Simulation summary

Task: estimate the PET-OMAD-S (machine-learned potential) result for wurtzite AlN [P63mc] (-2.25% biaxial strain in the (11-20) plane).
Answer: mean lattice thermal conductivity at 300 K 341.3 W/(m K), lattice thermal conductivity across the c axis at 300 K 344.5 W/(m K), lattice thermal conductivity along the c axis at 300 K 335.0 W/(m K) and mean lattice thermal conductivity at 300 K with a single isotope of each element 341.8 W/(m K)
Measurements on unstrained AlN (P63mc) find a thermal conductivity of 170 W/(m K) (packaging ceramic), a thermal conductivity of 170 W/(m K) (packaging material) and a thermal conductivity of 285 W/(m K) (295 K).

Q: What does PET-OMat-S (machine-learned potential) give for cadmoselite (CdSe) (+1% isotropic strain within the (10-10) plane)?
A: The mean lattice thermal conductivity at 300 K is 8.034 W/(m K), the lattice thermal conductivity across the c axis at 300 K is 7.930 W/(m K), the lattice thermal conductivity along the c axis at 300 K is 8.240 W/(m K) and the mean lattice thermal conductivity at 300 K with a single isotope of each element is 8.179 W/(m K).
In experiments on unstrained CdSe (P63mc), the thermal conductivity is 4.53 W/(m K) (295 K). In experiments on unstrained CdSe (hexagonal, point group 6mm, P63mc), the thermal conductivity is 6.2 W/(m K) (single crystal, in the basal plane, 293 K) and the thermal conductivity is 6.9 W/(m K) (single crystal, along c, 293 K).

Task: estimate the r²SCAN result for Zn<sub>3</sub>CdO<sub>4</sub> [R-3m].
Answer: mean lattice thermal conductivity at 300 K 5.157 W/(m K), lattice thermal conductivity across the c axis at 300 K 5.300 W/(m K), lattice thermal conductivity along the c axis at 300 K 4.872 W/(m K) and mean lattice thermal conductivity at 300 K with a single isotope of each element 5.206 W/(m K)

Q: What does PET-OMat-S (machine-learned potential) give for GaAl2P2As [P3m1]?
A: The mean lattice thermal conductivity at 300 K is 37.42 W/(m K), the lattice thermal conductivity across the c axis at 300 K is 40.97 W/(m K), the lattice thermal conductivity along the c axis at 300 K is 30.32 W/(m K) and the mean lattice thermal conductivity at 300 K with a single isotope of each element is 37.95 W/(m K).